## Zn5S2Se2Te(100) surface in Imm2, No. 44, 6.0 Å thick layer
r²SCAN results
CBM depth below vacuum: 3.49 eV

## MgAu in R-3m, No. 166
SevenNet-l3i5 (machine-learned potential) results
atomic volume: 18.1 Å³/atom
measured: MgAu (Pm-3m): volume = 17.48 Å³/atom (diffraction)

## In3As2Sb in P3m1, No. 156
MACE-MPA-0 (machine-learned potential) results
heat of formation: -0.18 eV per atom

## TaYC2(11-20) surface in R-3m, No. 166, 9.7 Å thick layer
RPBE results
remark: doubtful: it includes the strain energy of another functional's geometry
surface energy per unit area: 2.15 J m-2